LDA (VWN) run on orthorhombic Ru3Ir (space group No. 25) finished: D(E) averaged from about 0.2 eV below to about 0.2 eV above EF = 0.811 states/eV per atom, average band velocity magnitude at EF = 5.821 10⁵ m/s
r2SCAN+D3(BJ) run on Janus SnSSe (space group P3m1) finished: theoretical density = 5.169 g/cm3, nearest-neighbor distance averaged over all atoms = 2.628 Å, lattice parameter along the a axis = 3.743 Å, unit-cell parameter c = 6.084 Å, Sn-site bond length averaged over the 6 nearest neighbours = 2.642 Å
DFT-PBEsol run on CdZnF4, sheet (remark: doubtful) finished: harmonic average of the effective mass of holes over crystal directions = 2.065 m_0
SevenNet-l3i5 (machine-learned potential) run on MgNiZn (space group Imma) finished: K0 = 103 GPa
DFT-PBE run on trigonal HfV2C2Si (space group No. 156), (0001) biaxial strain, ε = -1.2% finished: lattice parameter along the a axis = 3.063 Å, unit-cell parameter c = 8.887 Å, theoretical density = 7.647 g/cm3, nearest-neighbor distance averaged over all atoms = 2.184 Å, shortest C–neighbor distance in the first coordination shell = 2.011 Å, first-shell C bond distance (max.) = 2.196 Å
AM05 run on fluorite-type cobalt disilicide (space group No. 225) finished: D(E) averaged from about 0.2 eV below to about 0.2 eV above EF = 0.334 states/eV per atom, average band velocity magnitude at EF = 7.671 10⁵ m/s
DFT-PBEsol run on trigonal Zn2SeTe (space group No. 156) finished: Hill-averaged shear modulus GH = 25.16 GPa, Hill Young's modulus EH = 65.66 GPa, elastic tensor component C11 = 91.23 GPa, elastic tensor component C12 = 41.64 GPa, elastic tensor component C13 = 32.38 GPa
LAK run on rhombohedral InGaAl2Se6 (space group No. 146), (0001) biaxial strain, ε = +2.4% (remark: doubtful: the cell isn't fully relaxed) finished: ΔE vs. the undeformed cell = 12.50 meV/atom, mean in-plane normal stress in the tension-positive convention = 3.556 GPa
revPBE run on orthorhombic TaNbN2 (space group No. 26) finished: D(E) averaged from about 0.2 eV below to about 0.2 eV above EF = 0.294 states/eV per atom
SCAN run on hexagonal Bi2InGaO6 (space group No. 187), at 6 GPa finished: electron band mass = 0.38 m_0
DFT-PBE run on monoclinic ScGaN2 (space group No. 12), under biaxial strain of +3% in the (001) plane, other dimensions fixed finished: ΔE vs. the undeformed cell = 25.09 meV/atom, mean in-plane normal stress in the tension-positive convention = 12.10 GPa
DFT (LDA) run on tetragonal MoGeSi (space group No. 107), (110) biaxial strain, ε = +1.2% finished: D(E) averaged from about 0.2 eV below to about 0.2 eV above EF = 0.157 states/eV per atom, average band velocity magnitude at EF = 4.226 10⁵ m/s
DFT-PBEsol run on Mn3RhN (space group Pm-3m) (remark: doubtful) finished: average volume per atom = 10.2 Å³/atom
DFT-PBEsol run on rhombohedral ScInO3 (space group No. 155), uniaxially strained by +1% along [1-100], zero transverse strain finished: ΔE vs. the undeformed cell = 1.092 meV/atom, applied uniaxial stress (σ > 0 for tension) = 2.879 GPa
DFT (LDA) run on trigonal PbSi2CGe2 (space group No. 156), in the HfSi2CGe2 lattice finished: D(E) averaged from about 0.2 eV below to about 0.2 eV above EF = 0.261 states/eV per atom
DFT (LDA) run on cubic Sc3BBi (space group No. 221) finished: theoretical energy band gap = 0.00 eV
DFT (r2SCAN) run on ErGa2 (space group P6/mmm) (remark: doubtful: it relaxed to a cell whose proportions differ from the given one's by over 8%) finished: magnetic moment per atom = 0.89 Bohr magnetons per atom
DFT-PBEsol run on orthorhombic HfSn3O8 (space group No. 47), (010) biaxial strain, ε = +1.5% finished: ΔE vs. the undeformed cell = 8.142 meV/atom, mean in-plane normal stress in the tension-positive convention = 7.216 GPa
DFT-PBEsol run on ZrPtS2Se2, sheet finished: electron band mass = 0.41 m_0
PBE+D3 run on natrite (sodium carbonate), uniaxially strained by +3% along [001], zero transverse strain finished: electron band mass = 0.61 m_0
PET-OMAD-S (machine-learned potential) run on orthorhombic CuAlAsBr (space group No. 24) finished: ΔHf = -0.26 eV per atom
DFT (LDA) run on tetragonal CoNiSi4 (space group No. 123) finished: ΔHf = -0.57 eV per atom
DFT-PBEsol run on monoclinic Ni3Au3Sn2 (space group No. 6), (001) biaxial strain, ε = +0.5% finished: ΔE vs. the undeformed cell = 0.113 meV/atom, mean in-plane normal stress in the tension-positive convention = 0.375 GPa
r2SCAN+SOC run on Sn2SbPCl2, sheet, in the Sn2AsPCl2 lattice (remark: doubtful) finished: electron band mass = 0.32 m_0
DFT-PBE run on In2TeS (space group P2/m) finished: theoretical energy band gap = 0.38 eV
PET-MAD-S 1.6 (machine-learned potential) run on orthorhombic HfTiB2 (space group No. 26) finished: ΔHf = -0.88 eV per atom
PBE+D3(BJ) run on trigonal TaReS3Se (space group No. 156) finished: theoretical density = 8.049 g/cm3, nearest-neighbor distance averaged over all atoms = 2.447 Å, lattice parameter along the a axis = 3.301 Å, unit-cell parameter c = 11.86 Å, Ta-site bond length averaged over the 6 nearest neighbours = 2.516 Å
DFT-PBE run on Cd2HfGeO6 (space group R3) finished: ΔHf = -1.95 eV per atom
DFT-PBE run on NaTiSi2O6 pyroxene (space group No. 15), -0.75% uniaxial deformation along [100] finished: lattice parameter along the a axis = 9.857 Å, lattice parameter b = 8.860 Å, unit-cell parameter c = 5.309 Å, theoretical density = 3.323 g/cm3, nearest-neighbor distance averaged over all atoms = 1.745 Å, shortest Ti–neighbor distance in the first coordination shell = 1.994 Å; vs experimental value: NaTiSi2O6 (C2/c): a = 9.692, b = 8.874, c = 5.301 Å (single crystal, single-crystal X-ray diffraction, on the paper's own axes)
DFT-PBEsol run on hexagonal PdPtSi (space group No. 189) finished: D(E) averaged from about 0.2 eV below to about 0.2 eV above EF = 0.180 states/eV per atom
RPBE run on monoclinic HfNbCN (space group No. 11) (remark: doubtful: it includes the strain energy of another functional's geometry) finished: energy relative to the R3m ordering = -7.959 meV/atom
DFT (r2SCAN) run on Zr3Al3C5 (space group P63/mmc), -1% biaxial strain in the (0001) plane finished: lattice parameter along the a axis = 3.315 Å, unit-cell parameter c = 27.77 Å, theoretical density = 5.211 g/cm3, nearest-neighbor distance averaged over all atoms = 2.133 Å, shortest Zr–neighbor distance in the first coordination shell = 2.292 Å, first-shell Zr bond distance (max.) = 2.480 Å; vs experimental value: unstrained Zr3Al3C5 (P63/mmc): a = 3.347, c = 27.642 Å (powder, X-ray diffraction), density 5.02 g/cm³ (ceramic)